| Crystal | Space group | System | Functional | Remark | Result | observed |
|---|---|---|---|---|---|---|
| Ga2Nb3 | P4/mbm | (110) slab | r²SCAN | - | surface energy per unit area 2.65 J m-2 | - |
| Ti3Co2Ga3 | P-4m2 | - | r²SCAN | - | magnetic moment 0.13 μB/atom | - |
| Al6Cu6Y | Immm | - | r²SCAN | - | compression modulus 124 GPa | - |
| Cu4Ge2Tm | P4_2/mnm | - | r²SCAN | - | G-modulus 46 GPa; elastic modulus 123 GPa | - |
| RbC4O3N2H4Cl | P2_1/c | face: (1 1 1) | r²SCAN | - | contribution of {111} to the surface area of the equilibrium crystal shape (ECS) 13 % | - |
| TaNb3Te8 | P-6m2 | - | r²SCAN+rVV10 | - | ρ 7.44 g/cm^3; E_compound − E_competing phases 11 meV/atom; cohesive energy 4.57 eV per atom; density of states at the Fermi level 0.44 per eV per atom | - |
| In2Pt2Sc | Pmmn | - | r²SCAN+rVV10 | - | compression modulus 125 GPa | - |
| BrCl4Nb | P-1 | (2-21) slab | r²SCAN+rVV10 | - | surface energy per unit area 0.13 J m-2 | - |
| BaCe2O4 | Pnma | - | r²SCAN | - | volume 17.4 Å³ per atom | - |
| GeMg2N4Sn | Pmn2_1 | - | the study of doping limits (r²SCAN, against HSE06's band edges) | - | n-type doping limit below the CBM -0.08 eV; p-type Fermi level limit above Ev 1.14 eV; max(n-type doping limit below CBM, p-type doping limit above VBM) 1.14 eV | - |
| Th3Ru | Cmcm | - | r²SCAN | - | volume 27.7 Å³ per atom | - |
| L12 HfAl3 | Pm-3m | - | r²SCAN | - | ΔEf -0.41 eV per atom | HfAl3 (I4/mmm): formation enthalpy -148 kJ/mol (give or take 0.021, at 300 K, by direct drop calorimetry) |
| InPdTb | P-62m | - | r²SCAN+rVV10 | - | ΔEf -0.92 eV per atom | - |
| Zr5Zn4 | P63/mcm | - | r²SCAN | - | ΔEf -0.23 eV per atom | - |
| Co7Si16Sn | Fm-3m | - | r²SCAN | - | ρ 5.08 g/cm^3; E_compound − E_competing phases 122 meV/atom; cohesive energy 4.86 eV per atom; density of states at the Fermi level 0.20 per eV per atom | - |
| AlCa24Co5O36 | P-3 | - | r²SCAN+U | the magnetic order is undecided | magnetic moment 0.09 μB/atom | - |
| MgCdSeS | Pmn21 | - | HSE | - | ΔEf -1.13 eV per atom | - |
| AsCaS3 | P2_1/c | - | r²SCAN+rVV10 | - | ρ 3.06 g/cm^3; E_compound − E_competing phases 48 meV/atom; cohesive energy 3.93 eV per atom | - |
| O6Ti2V | P4_2/mnm | (100) slab | r²SCAN | - | VBM depth below vacuum 5.84 eV | - |
| As16BiMg7Zn16 | C2/m | - | r²SCANh | - | ΔEf -0.39 eV per atom | - |
| Cu6Pd12Sb | R-3 | (32-51) slab | r²SCAN | - | vacuum work function 4.98 eV | - |
| Mg2ZnBN3 | P63/mmc | neutral N vacancy, N-rich | r²SCAN | - | ΔEf 3.26 eV | - |
| CuDyIn | P-62m | - | r²SCAN | - | ρ 9.10 g/cm^3; E_compound − E_competing phases -36 meV/atom; density of states at the Fermi level 0.36 per eV per atom | - |
| FeGeSi30 | P1 | Zn interstitial | r²SCAN, against HSE06's band edges | - | donor transition level below the conduction band minimum 0.68 eV; depth of the defect's deepest level from the nearer band edge 0.54 eV | - |